Calculated properties

HSE06 run on orthorhombic CaN6 (space group Fddd, No. 70), -1.2% (100) biaxial strain finished: V/N = 13.3 Å³ per atom
r2SCAN+SOC run on hexagonal Ga2InLa6 (space group P-62m, No. 189) finished: V/N = 31.5 Å³ per atom
r2SCAN run on monoclinic Si7C (space group Pm, No. 6) finished: V/N = 17.3 Å³ per atom
HSE06 run on hanawaltite (Hg7O3Cl2), +1% (001) biaxial strain finished: V/N = 23.8 Å³ per atom [experimental value: unstrained Hg7O3Cl2 (Pbcm): volume 22.09 Å³/atom (diffraction)]
LDA run on hexagonal Ti4PbZnN2 (space group P-6m2, No. 187) finished: V/N = 13.5 Å³ per atom
r2SCAN run on tetragonal Cu3WTi4 (space group P4/mmm, No. 123), -4.5% (100) biaxial strain finished: V/N = 14.5 Å³ per atom
r2SCAN+rVV10 run on monoclinic La5Si2O12 (space group C2/m, No. 12) finished: V/N = 14.2 Å³ per atom
r2SCAN run on orthorhombic NaYSrSe3 (space group Cmcm, No. 63) finished: V/N = 26.8 Å³ per atom